Computed values

compound  symmetry  system  method  remark  result  experiment
yttrium orthoniobate (YNbO₄)  P2/c  -  PBEsol  -  lattice constant a 5.090 Å; lattice constant b 5.396 Å; c lattice constant 5.283 Å; calculated density 5.659 g/cm^3; ⟨dNN⟩ 1.966 Å; angle between the a and c axes of the conventional cell 96.10 degrees  YNbO4 (β-fergusonite, C2/c): density = 5.57 g/cm³ (calculated from cell)
Rh₅B₄  P6₃/mmc  -  PBEsol  -  volume per atom 10.7 A^3/atom  volume = 10.72 Å³/atom (diffraction)
Ti₂N₂O  Cmc2₁  -  PBE  -  arithmetic mean of the Voigt and Reuss shear moduli 29.64 GPa; VRH-averaged elastic modulus E 81.05 GPa; isotropic Poisson ratio (VRH) 0.367; polycrystalline P-wave velocity 7.119 km s⁻¹; polycrystalline transverse sound velocity 3.262 km s⁻¹  -
HfGeSi₄N₈  Pm  -  PBEsol  -  volume per atom 11.8 A^3/atom  -
SnGeO₄  I4₁md  +1.5% (001) biaxial strain  PBEsol  -  electron effective mass 0.19 m₀  -
spinel Y₂CdSe₄  -  [110]–[001] shear strain: +1.5%  GLLB-SC  -  electron effective mass 0.20 m₀  -
Na3OCl  Pm-3m  -  TASK  -  theoretical lowest direct bandgap 4.705 eV  -
HgMn3S2Te2  P3m1  -  PET-OMat-S (machine-learned potential)  without LO-TO splitting  highest phonon wavenumber at q = 0 (without LO–TO splitting) 290 cm-1  -
Nb2Se5  P2/m  -  TPSS  doubtful: it includes the strain energy of another functional's geometry  formation energy -0.42 eV/atom  -
sulvanite-type copper tantalum sulfide  P4̄3m  with the lattice vectors of Cu₃TaSe₄  HSEsol  -  theoretical lowest direct bandgap 3.473 eV  -
In4C3N  Pm-3m  -  PET-OMat-S (machine-learned potential)  -  bulk modulus B0 136 GPa  -
Nb₂Zr₂HfN₅  I4mm  -  SevenNet-l3i5 (machine-learned potential)  -  formation energy -1.44 eV/atom  -
In₃GaAsBi₃  Pmm2  -  PBEsol  -  D(E) averaged from about 0.2 eV below to about 0.2 eV above EF 0.124 states/eV per atom  -
T′-phase praseodymium cuprate  -  -  PBE  -  lattice constant a 3.970 Å; c lattice constant 11.92 Å; calculated density 7.234 g/cm^3; ⟨dNN⟩ 2.189 Å; minimum distance from Cu to its nearest neighbors 1.985 Å; maximum distance from Cu to its first-shell neighbors 1.985 Å  a = 3.962, c = 12.214 Å (diffraction)
vacancy-ordered double perovskite rubidium hexaiodoplatinate(IV)  -  -1.5% (001) biaxial strain  PBEsol  -  volume per atom 37.9 A^3/atom  unstrained Rb2PtI6 (Fm-3m): volume = 39.20 Å³/atom (diffraction)
germanium(II) sulfide (GeS)  -  2D form, biaxially strained in plane by +1%  PBEsol  -  strain-induced change in total energy 1.539 meV/atom; average in-plane stress σ2D (+ tensile, − compressive) 0.638 N/m  -
SnZnCs₆S₆  Cm  +2.4% (100) biaxial strain  PBEsol  doubtful  reciprocal of the direction-averaged inverse hole effective mass 8.486 m₀  -
TiSiO4  Cmmm  -1.5% uniaxial strain along [100]  PBE  -  volume per atom 9.3 A^3/atom  -
GaNbGe2  P63mc  on the lattice of GaVGe2  PBE  -  theoretical Eg 0.00 eV  -
CuTlO  P4₃22  -  r2SCAN  -  calculated density 7.623 g/cm^3; ⟨dNN⟩ 2.069 Å; lattice constant a 5.267 Å; c lattice constant 8.919 Å; average Tl-site bond length (2 nearest neighbors) 2.617 Å  -
SnSi4  Cm  +1% biaxial strain in the (010) plane  GLLB-SC  -  reciprocal of the direction-averaged inverse hole effective mass 0.203 m₀  -
In4PAs3  P-43m  -0.8% uniaxial strain along [111]  PBEsol  -  strain-induced change in total energy 0.360 meV/atom; tension-positive uniaxial stress -0.604 GPa  -
AlIn₄As₅  R3m  with the lattice vectors of In₄AlP₅  PBE  -  ⟨dNN⟩ 2.518 Å; average As-site bond length (4 nearest neighbors) 2.542 Å  -
AuNi₄La  P6̄m2  -  PBEsol  -  calculated density 10.34 g/cm^3; ⟨dNN⟩ 2.541 Å; lattice constant a 5.117 Å; c lattice constant 4.040 Å; average Au-site bond length (6 nearest neighbors) 2.548 Å  -
In₂PAs  Pm  -0.5% (001) biaxial strain  PBEsol  -  strain-induced change in total energy 0.551 meV/atom; ⟨σ∥⟩ (tension positive) -0.644 GPa  -
SnGe₃Si₂N₈  Pm  +1.5% (001) biaxial strain  HSE06@PBE  -  theoretical lowest direct bandgap 3.882 eV  -
InSbNP  P3m1  -  PBE+D3(BJ)  -  lattice constant a 3.623 Å; c lattice constant 7.932 Å; calculated density 5.185 g/cm^3; ⟨dNN⟩ 2.338 Å; minimum distance from P to its nearest neighbors 2.563 Å; maximum distance from P to its first-shell neighbors 2.563 Å  -
2H-tungsten(IV) selenide  -  -  GFN1-xTB (tight binding)  without LO-TO splitting  highest phonon wavenumber at q = 0 (without LO–TO splitting) 311 cm-1  highest zone-centre phonon = 310 cm⁻¹ (resonant Raman scattering)
MnCoSb2As2  Pm  at 8 GPa  PBEsol  -  D(E) averaged from about 0.2 eV below to about 0.2 eV above EF 0.597 states/eV per atom; spin polarisation in the vicinity of the Fermi level -46.42 %; largest local magnetic moment (spin contribution) 0.823 μB  -
InB₇N₈  Cmm2  -  rev-vdW-DF2  doubtful  reciprocal of the direction-averaged inverse hole effective mass 0.696 m₀  -
Cd2ZrSiO6  Fm-3m  -  PBEsol  -  calculated density 6.607 g/cm^3; ⟨dNN⟩ 1.981 Å; lattice constant a 7.620 Å; average Zr-site bond length (6 nearest neighbors) 2.042 Å  -
L12 Cu₃Pt  -  -  WC  -  formation energy -0.13 eV/atom  formation enthalpy = -43.19 kJ/mol, or -0.1119 eV/atom (powder, direct synthesis calorimetry)